Computed values

We ran r2SCAN+rVV10 on palladium indium fluoride (Pd2InF8) (space group C2/m) and found that its largest spin moment within a sphere is 0.30 μB.

We ran r2SCAN on Ti12Ga3Sb (space group Pmmm) and found that its largest spin moment within a sphere is 0.73 μB.

When TlMnCl3 (space group Pnma) is calculated with r2SCAN+U, the largest spin moment within a sphere is 4.47 μB, the mean spin splitting in the top 1 eV of filled states is 0.017 eV, the mean spin splitting in the bottom 1 eV of empty states is 0.014 eV and the best other order less best altermagnet is 4.7 meV per magnetic atom. As measured, TlMnCl3 (phase not stated) has an ordered moment of 4.7 μB (for Mn, 77 K).

When ordered CoGa0.8Al0.2 (space group P4/mmm) is calculated with r2SCAN, the largest spin moment within a sphere is 0.73 μB.

When LaRhF7 (space group P21/c) is calculated with r2SCAN, the largest spin moment within a sphere is 0.58 μB and the best other order less best altermagnet is -2.3 meV per magnetic atom.

When C15H10MnO7 (space group C2/c) is calculated with r2SCAN+rVV10, the largest spin moment within a sphere is 4.19 μB, the mean spin splitting in the top 1 eV of filled states is 0.010 eV, the mean spin splitting in the bottom 1 eV of empty states is 0.011 eV and the best other order less best altermagnet is 0.0 meV per magnetic atom.

We ran r2SCAN+rVV10 on Rb2NpSnSe4 (space group P2/m) and found that its largest spin moment within a sphere is 3.14 μB.

We ran r2SCAN+U on barium gadolinium cobalt oxide (BaGd2CoO5) (space group Immm) and found that its largest spin moment within a sphere is 6.86 μB.

We ran r2SCAN on Mn2As (space group Pm) and found that its largest spin moment within a sphere is 4.04 μB. Experimentally, Mn2As (P4/nmm) has an ordered moment of 3.5 μB (for Mn, neutron powder diffraction).

We ran r2SCAN+U on sodium plutonium oxide (Na4PuO5) (space group I4/m) and found that its largest spin moment within a sphere is 2.05 μB.

When WCoNi2 intermetallic (space group Cmcm) is calculated with r2SCAN, the largest spin moment within a sphere is 1.07 μB.

We ran r2SCAN+U on LiFePO4 (space group Cmcm) and found that its largest spin moment within a sphere is 3.46 μB, its mean spin splitting in the top 1 eV of filled states is 0.003 eV, its mean spin splitting in the bottom 1 eV of empty states is 0.011 eV and its best other order less best altermagnet is 0.6 meV per magnetic atom. In experiments on LiFePO4 (Pnma), the ordered moment is 4.09 μB (for Fe).

When potassium lead neptunium oxide (K2PbNpO6) (space group Fm-3m) is calculated with r2SCAN, the largest spin moment within a sphere is 1.01 μB.

When Rb2RuCl5F (space group I4mm) is calculated with r2SCAN+rVV10, the largest spin moment within a sphere is 1.11 μB.

We ran r2SCAN on Cu2NiGeS4 (space group C2) and found that its largest spin moment within a sphere is 1.22 μB.

We ran r2SCAN on lithium chromium vanadium sulfide (Li2CrVS4) (space group C2/m) and found that its largest spin moment within a sphere is 2.68 μB.

We ran r2SCAN on Mo2Co (space group I4/mcm) and found that its largest spin moment within a sphere is 0.77 μB.

We ran r2SCAN+U on Cs2ZnCoO4 (space group Fddd) and found that its largest spin moment within a sphere is 2.96 μB.

When mercury rhodium fluoride (HgRhF6) (space group R-3) is calculated with r2SCAN, the largest spin moment within a sphere is 0.58 μB.

When ytterbium iron germanide (YbFeGe) (space group C2/m) is calculated with r2SCAN, the largest spin moment within a sphere is 2.77 μB.

When nickel chromium oxide (NiCr5O9) (space group P-3) is calculated with r2SCAN+U, the largest spin moment within a sphere is 2.42 μB.

We ran r2SCAN+U on Sr2Pb2YCu3O8 (space group Pmna) and found that its largest spin moment within a sphere is 0.60 μB and its best other order less best altermagnet is -5.1 meV per magnetic atom.

When MnAu4In intermetallic (space group P4/mmm) is calculated with r2SCAN, the largest spin moment within a sphere is 4.27 μB.

We ran r2SCAN+U on gold vanadium oxide (AuV2O6) (space group C2/c) and found that its largest spin moment within a sphere is 0.33 μB.

When W2FeIr9 intermetallic (space group P4/mmm) is calculated with r2SCAN, the largest spin moment within a sphere is 3.47 μB.

We ran r2SCAN+U on indium uranium chloride (InUCl6) (space group R-3) and found that its largest spin moment within a sphere is 1.14 μB.

We ran r2SCAN+U on bismuth iron oxide (Bi3FeO6) (space group Cmc2_1) and found that its largest spin moment within a sphere is 3.71 μB, its mean spin splitting in the top 1 eV of filled states is 0.027 eV and its mean spin splitting in the bottom 1 eV of empty states is 0.016 eV.

When vanadium aluminum antimonide (V2AlSb3) (space group P-4m2) is calculated with r2SCAN, the largest spin moment within a sphere is 0.48 μB, the mean spin splitting in the top 1 eV of filled states is 0.088 eV, the mean spin splitting in the bottom 1 eV of empty states is 0.076 eV and the best other order less best altermagnet is 2.5 meV per magnetic atom.

We ran r2SCAN on VCrRhPt intermetallic (space group I-4m2) and found that its largest spin moment within a sphere is 2.82 μB.

We ran r2SCAN on Ti5Sn2 intermetallic (space group C2/m) and found that its largest spin moment within a sphere is 0.88 μB.

When CaRh3Cu2 intermetallic (space group P6/mmm) is calculated with r2SCAN, the largest spin moment within a sphere is 0.48 μB.

We ran r2SCAN+rVV10 on UOCl (space group R-3m) and found that its largest spin moment within a sphere is 2.15 μB.